CuBSeS in I2_12_12_1, (1+1) SL | r²SCAN | strong-absorption onset (α = 10 μm⁻¹): 2.936 eV | reflectance at 589 nm: 27.94 % | n at 589 nm: 3.243 | absorption index k at 589 nm: 0.004 | n at 193 nm: 2.808 | absorption index k at 193 nm: 1.421
HfMn4Zn in F-43m | SevenNet-l3i5 (machine-learned potential) | bulk modulus B_0: 128 GPa
Pb2CdSnSe2S2 in Pm, (3+3) SL | r²SCAN | volumetric mass density: 6.959 g/cc | mean distance to the closest neighbouring atom: 2.867 angstrom | length of lattice vector a: 7.288 angstrom | lattice parameter b: 4.184 angstrom | c-axis lattice parameter: 20.37 angstrom | β (conventional cell): 90.23 deg
magnesium aluminum sulfide (MgAl2S4) in I-4 | PBEsol | V/N: 21.7 A^3/atom [experiment: MgAl2S4 (Pnma): volume 19.10 Å³/atom (diffraction)]
MnRuP4 in P2/m | r²SCAN | P–neighbour distance averaged over the 4 closest atoms: 2.310 angstrom
Ag2SiTeSe2 in Cmc2_1 | r²SCAN (remark: doubtful) | hole effective mass (harmonic mean over directions): 0.593 mₑ
intermetallic HfTiCu3 in P4mm, (1+1) SL | r²SCAN | total magnetic moment per atom: 0.06 μ_B/atom
intermetallic TiRhNi4 in F-43m | r²SCAN | bulk modulus B_0: 229 GPa
SrLaRh in Cmcm | BEEF-vdW | V/N: 33.7 A^3/atom
Cs2LaScCd2S6 in Amm2, (2+2) SL | PET-OMat-S (machine-learned potential) | bulk modulus B_0: 24 GPa
Pt2Ag in P-3m1 | r²SCAN | density of states within about 0.4 eV of the Fermi energy: 0.919 states/eV per atom | polycrystalline shear modulus in the Voigt-Reuss-Hill approximation: 59.32 GPa | polycrystalline Young's modulus (Hill): 162.5 GPa | single-crystal elastic constant C11: 347.9 GPa | single-crystal elastic constant C12: 159.3 GPa | single-crystal elastic constant C13: 145.2 GPa
In3Ga3As2Sb4 in C222, 2 + 2 superlattice | r²SCAN | In–neighbour distance averaged over the 6 closest atoms: 3.024 angstrom
aluminum gallium telluride (AlGaTe2) in P4/mmm, (1+1) SL | RPA@r2SCAN | formation energy: -0.28 eV atom⁻¹
intermetallic LiPdCu6 in P4/nmm, (2+2) SL | r²SCAN | calculated E_g: 0.00 eV
LiNbO3-type MgTiO3 in R3c | PBEsol | V/N: 10.2 A^3/atom [experiment: MgTiO3 (R-3): volume 10.25 Å³/atom (diffraction)]
lanthanum lutetium vanadium oxide (LaLuV2O8) in I-4m2, (1+1) SL | B3PW91 | calculated E_g: 4.74 eV